Computed values

At the DFT-PBEsol level, the (11-20) surface of Mn2SnF6 (P-31m) (8.3 Å film) shows a largest spin moment on one atom of 4.301 μB.

At the HSE12s level, CrAlSe3 (Cmc21) shows a largest spin moment on one atom of 3.242 μB.

According to DFT-r2SCAN, a Ta$_\text{Mg}$ center in magnesium acetylide (P4$_{2}$/mnm, tetragonal) (site fraction 1/16) (remark: doubtful: the result may have an error that comes from the set-up or the analysis) has a largest spin moment on one atom of 0.392 μB.

According to HSE12, a (1 0 0)-oriented surface of CrAsTe (Pca2$_{1}$, orthorhombic) (6.3 Å thick) has a largest spin moment on one atom of 3.434 μB.

According to r2SCAN+rVV10, a Re$_\text{W}$ center in calcium tungstate (C2/c, monoclinic) (site fraction 1/4) (remark: doubtful: the result may have an error that comes from the set-up or the analysis) has a largest spin moment on one atom of 0.419 μB.

According to r2SCAN+rVV10, a (11$\bar{2}$0)-oriented surface of MnSrF$_{6}$ (R$\bar{3}$m, rhombohedral) (7.1 Å thick) has a largest spin moment on one atom of 2.539 μB.

At the optB88-vdW level, the (010) surface of BaCuCrTe3 (P21/m) (6.3 Å film) shows a largest spin moment on one atom of 3.711 μB.

In experiments on CuCrS2 (R3m), the ordered moment is 2.37 μB (for Cr, by neutron diffraction). At the DFT-PBEsol level, CuCrS2 (R3m) shows a largest spin moment on one atom of 2.660 μB.

According to DFT-r2SCAN, a Nb$_\text{Te}$ center in Fr$_{4}$TeO$_{5}$ (I4, tetragonal) (site fraction 1/4) (remark: doubtful: the cell's symmetry or starting geometry may have kept it from a lower structure) has a largest spin moment on one atom of 0.259 μB.

According to TASK, a Cs$_\text{i}^{0}$ center in GaCsH$_{4}$ (Pnma, orthorhombic) (periodic cell with 48 atoms) has a largest spin moment on one atom of 0.033 μB.

According to DFT-PBEsol, a (0 0 1)-oriented surface of americium(II) iodide (P2$_{1}$/c, monoclinic) (11.4 Å thick) has a largest spin moment on one atom of 6.631 μB.

According to DFT-r2SCAN, the (11-20) surface of TlCoBiCl6 (P312) (10.0 Å film) (remark: doubtful: the cell isn't fully relaxed) has a largest spin moment on one atom of 2.636 μB.